[PBE+D3(BJ)] 1T-tantalum(IV) sulfide [P-3m1], at a pressure of 2 GPa: mean atomic volume = 18 Å³/atom; vs expt.: TaS2 (Fmm2) at ambient pressure: volume 35.06 Å³/atom (diffraction)
[PBE] ZrCo6Ge6 [P6/mmm]: electronic density of states near the Fermi level (within about 0.4 eV) = 0.713 states/eV per atom
[PET-OMat-S (machine-learned potential)] Cd5Hg3S7Se [R3m]: Hill-averaged shear modulus G_H = 16.95 GPa, polycrystalline Young's modulus (Hill) = 45.70 GPa, elastic modulus C11 = 78.25 GPa, elastic modulus C12 = 38.41 GPa, elastic modulus C13 = 33.80 GPa, elastic modulus C33 = 83.37 GPa
[WC] ordered GeS0.5Se0.5, two-dimensional crystal: theoretical smallest direct gap = 1.146 eV
[WC] MnNi2Zn [Pmmm], shear strain of +1.5% between the [010] and [100] directions: electronic density of states near the Fermi level (within about 0.2 eV) = 0.449 states/eV per atom, average Fermi velocity = 4.431 10⁵ m/s, spin polarization around the Fermi energy = 4.79 %, highest spin moment of any atom = 3.331 Bohr magnetons
[HSEsol] titanium orthosilicate [C2]: theoretical smallest direct gap = 5.416 eV
[Stillinger-Weber (force field)] HgZnSe2 [P63mc], P3m1 order with 50% unlike pairs: configurational energy relative to the ordered P3m1 structure containing 25% unlike pairs = -0.003 meV per atom
[r2SCAN] CsCl-type CaCd: formation enthalpy = -0.4 eV/atom
[rev-vdW-DF2] FeBN2 [P-3m1], at a pressure of 8 GPa: cell length a = 2.569 Å, c = 12.07 Å, crystal density = 4.556 g/cm³, average nearest-neighbor distance ⟨d_NN⟩ = 1.614 Å, relative volume change = -11.28 %
[PET-OMat-S (machine-learned potential)] Fe5CoSe6 [P-3m1]: formation enthalpy = -0.1 eV/atom
[PBE] β-tin Ge [I41/amd]: mean atomic volume = 19 Å³/atom; vs expt.: Ge (Fd-3m): volume 22.64 Å³/atom (298 K, diffraction)
[PBEsol] LuAlO3 [R-3c]: formation enthalpy = -3.4 eV/atom